First-principles data

| compound | symmetry | system | functional | remark | result | expt. |
|---|---|---|---|---|---|---|
| Rb2CuBi | Cmcm | - | PBEsol | doubtful | average high-frequency dielectric constant 7.663; orientationally averaged refractive index in the long-wavelength limit 2.768 | - |
| orthorhombic K4SiGeSb4 | I222, No. 23 | - | SCAN+rVV10 | - | formation energy -0.34 eV/atom | - |
| trigonal Sn3Ge2Si | P3m1, No. 156 | - | PBEsol+D3(BJ) | - | formation energy 0.07 eV/atom | - |
| cinnabar HgTe | - | +2% biaxial strain in the (11-20) plane | HSE06 | - | calculated E_g 1.56 eV | unstrained HgTe (F-43m): band gap 0 eV (a semimetal, at an unstated temperature) |
| Rb3ClI2 | P-3m1 | - | PBEsol | - | C13 10.21 GPa; C33 17.40 GPa; C44 10.17 GPa; ν_H 0.290; longitudinal wave velocity of the polycrystalline aggregate 2.440 km s⁻¹; transverse wave speed c_T in a polycrystalline solid 1.328 km s⁻¹ | - |
| tetragonal LuZrTaO6 | P4_2nm, No. 102 | - | PBEsol | - | V/N 12.7 A^3/atom | - |
| monoclinic Rb2Au6Se3S | Cm, No. 8 | - | PBEsol | - | m_e* 0.32 mₑ | - |
| tetragonal ZrVAg | P4/nmm, No. 129 | - | HISS+SOC | - | V/N 17.9 A^3/atom | - |